Computed values

crystal & symmetry & case & functional & remark & result & experimental value \\
\hline
MgHgSe2 & R3m & - & LC-ωPBE & - & theoretical minimum direct energy gap 5.505 eV & - \\
NiPdBa$_2$Sb$_2$ & P$\bar{6}$m2, no. 187 & (0001) in-plane biaxial strain of -1.2% & v2-sregTM & - & magnetic moment 0.05 Bohr magnetons per atom & - \\
UHg2 & P6/mmm & +1.2% biaxial strain in the (0001) plane & MACE-MPA-0 (machine-learned potential) & without LO-TO splitting & top zone-centre optical mode 109 cm-1 & - \\
ordered Zr$_{0.5}$Ti$_{0.5}$PdSi$_2$ & Pm, no. 6 & - & PBEsol & - & density of electronic states g(E) within roughly 0.2 eV on either side of the Fermi level 0.413 states/eV per atom & - \\
C$_{11}$H$_{12}$FIN$_4$O$_3$ & P1, no. 1 & at 2 GPa & r2SCAN+D3(BJ) & - & unit-cell edge length a 5.257 Å; unit cell dimension b 6.605 Å; unit cell dimension c 8.885 Å; density 2.306 g/cm3; mean nearest-neighbor separation 1.176 Å; minimum first-shell coordination distance d$_{min}$ of C 1.074 Å & C11H12FIN4O3 (P1): a = 5.26, b = 7.157, c = 9.013 Å (single crystal, 293 K, single-crystal X-ray diffraction, on the paper's own axes) \\
BAl$_3$AsSb$_3$ & P3m1, no. 156 & - & PET-OMat-S (machine-learned potential) & - & ΔE$_f$ 0.18 eV per atom & - \\
Cd4ZnS5 & I-4m2 & - & Stillinger-Weber (force field) & - & elastic modulus C$_{44}$ 37.37 GPa; Poisson's ratio (Voigt–Reuss–Hill average) 0.262; longitudinal wave velocity of the polycrystalline aggregate 4.934 km/s; shear sound speed (polycrystalline) 2.802 km/s; Θ$_D$ (elastic) 322.8 K & - \\
VPbF$_6$ & R$\bar{3}$m, no. 166 & - & HSE06 & - & atomic volume 13.3 Å³/atom & - \\
Ag$_2$TeCl$_6$ & R$\bar{3}$, no. 148 & (11$\bar{2}$0) in-plane biaxial strain of -0.5% & LC-ωPBE & - & theoretical minimum direct energy gap 8.132 eV & - \\
Ir$_2$FeW & P4/mmm, no. 123 & - & r²SCAN & - & atomic volume 13.6 Å³/atom & - \\
NiAsO$_2$ & P1, no. 1 & spin polarization neglected & PBEsol & - & density of electronic states g(E) within roughly 0.4 eV on either side of the Fermi level 0.473 states/eV per atom; energy with respect to the ferromagnetically initialized state 7.68 meV per Ni atom & - \\
C$_4$H$_{10}$Cl$_2$N$_6$O$_4$Zn & P2$_1$/c, no. 14 & at 2 GPa & r²SCAN & - & min. optical phonon freq. at Γ (imag. as negative) 44.90 cm-1; average high-frequency dielectric constant 2.825; polarization-averaged long-wavelength refractive index 1.681 & - \\